Calculated properties

We ran DD-PBE0 on ordered Mg0.25Cd0.25Zn0.5S [I-42m] (-1.5% uniaxial strain along [110]) and found that its calculated energy gap is 3.48 eV. We ran DFT (r2SCAN) on ordered Mg0.25Cd0.25Zn0.5Te [P-42m] (remark: doubtful: two programs disagree under PBEsol) and found that its static refractive index n(0) averaged over directions is 2.635. When SnAu2S2Se [Cmc2_1] is calculated with hybrid DFT (HSE06), the calculated lowest direct band-gap energy E_dir is 2.261 eV. When ZnCu2GeTe2S2 [Fmm2] is calculated with hybrid DFT (HSE06), the V/N is 23.0 Å³/atom. Measurements on unstrained Mn2AlB2 (Cmmm) find a volume of 9.35 Å³/atom (diffraction). We ran DFT (PBEsol) on Mn2AlB2 MAB phase [Cmmm] (+2% biaxial strain in the (001) plane) and found that its V/N is 9.1 Å³/atom. We ran DFT-LDA on NiCo2Au3O6 [C2/m] (remark: not the ground state) and found that its electronic density of states near the Fermi level (within about 0.4 eV) is 0.461 states/eV per atom, its electron spin polarization in an energy window around E_F is 21.80 % and its highest spin magnetic moment among all atomic sites is 0.691 μ_B. When Ru3NbTaLa [I4/mmm] is calculated with AM05, the calculated energy gap is 0.00 eV. When Ga4NPAs2 [Amm2] is calculated with GFN1-xTB (tight binding), the V/N is 20.7 Å³/atom. We ran hybrid DFT (HSE06) on ordered Sc0.25Ga0.25Al0.5N [P3m1] (+1% uniaxial strain along [0001]) and found that its calculated energy gap is 4.04 eV. When ordered Al0.25Sc0.25In0.5N [R-3m] is calculated with DFT (r2SCAN), the hole effective mass m_h* harmonically averaged over directions is 0.593 m_e. When Cr4N [Cmmm] is calculated with DFT-LDA, the ΔH_f is -0.29 eV/atom. When ordered Mg0.25Zn0.75S0.25Se0.75 [P3m1] is calculated with PET-MAD-S 1.6 (machine-learned potential), the ΔH_f is -1.03 eV/atom. We ran DFT (PBEsol) on LuAu2GaS4 [I-4] (remark: without LO-TO splitting) and found that its highest optical phonon frequency at Γ is 345 cm⁻¹. Experimentally, unstrained NbCuO3 (C2/m) has a band gap of 2.0 eV (approximate value). When NbCuO3 [C2/m] (-2% biaxial strain in the (001) plane) is calculated with DFT (r2SCAN), the calculated energy gap is 1.35 eV. We ran DFT (PBEsol) on ordered In0.5Al0.5Sb [P3m1] (remark: without LO-TO splitting) and found that its highest optical phonon frequency at Γ is 305 cm⁻¹. We ran DFT (r2SCAN) on Lu3AgO6 [P-1] and found that its ΔH_f is -2.94 eV/atom. When Y2C electride [R-3m] (-1.6% biaxial strain in the (0001) plane) is calculated with hybrid DFT (HSE06) (remark: without LO-TO splitting), the highest optical phonon frequency at Γ is 419 cm⁻¹. In experiments on Cd4HgTe5 (alloy, F-43m) at ambient pressure, the band gap is 1.05 eV (300 K, optical transmission). We ran DD-RSH-CAM on Cd4HgTe5 [R3m] (at 8 GPa) and found that its calculated lowest direct band-gap energy E_dir is 1.671 eV. When In2YNaBr6 [R3] (+3.6% shear strain between [0001] and [11-20]) is calculated with r²SCAN+rVV10+SOC, the E(ε) − E(0) is 0.949 meV per atom and the shear stress τ is 0.252 GPa. We ran optB88-vdW on ordered Zr0.5Ti0.5S3 [Pm] and found that its V/N is 20.2 Å³/atom. We ran B1WC on ordered In0.6Al0.4As0.2Sb0.8 [R3m] (-1.5% biaxial strain in the (0001) plane) and found that its calculated energy gap is 0.39 eV. When InCa3O [Pm-3m] is calculated with DFT (PBEsol) (remark: without LO-TO splitting), the highest optical phonon frequency at Γ is 272 cm⁻¹. We ran DFT (r2SCAN) on NiPt2Co [P2/m] and found that its lowest Γ-point phonon frequency excluding acoustic modes (imaginary reported as negative) is 79.89 cm⁻¹. When InAlPAs [R3m] (+1% biaxial strain in the (0001) plane) is calculated with DFT (r2SCAN), the E(ε) − E(0) is 2.324 meV per atom and the average in-plane normal stress (+ tensile, − compressive) is 1.536 GPa. When AgInCl4 [I-4] is calculated with DFT (PBEsol), the ΔH_f is -0.88 eV/atom. When BiGaF6 [R-3] is calculated with DFT (PBEsol) (remark: doubtful), the conduction-band effective mass is 0.74 m_e. When ordered PbS0.25Se0.5Te0.25 [P4/mmm] (+0.5% biaxial strain in the (001) plane) is calculated with GFN1-xTB (tight binding), the lowest Γ-point phonon frequency excluding acoustic modes (imaginary reported as negative) is -152.8 cm⁻¹. We ran HSE03 on CdGaInO4 [Imma] and found that its calculated energy gap is 2.49 eV. When AlAg [Cmme] is calculated with DFT (r2SCAN) (remark: doubtful), the electronic density of states near the Fermi level (within about 0.2 eV) is 0.232 states/eV per atom. We ran hybrid DFT (HSE06) on AlTiSb [P4/nmm] and found that its calculated energy gap is 0.00 eV. When Hg6SSe2Te3 [Pm] is calculated with BEEF-vdW, the calculated energy gap is 0.00 eV. We ran hybrid DFT (HSE06) on HfTi3CN3 [Pm-3m] and found that its K_0 is 294 GPa.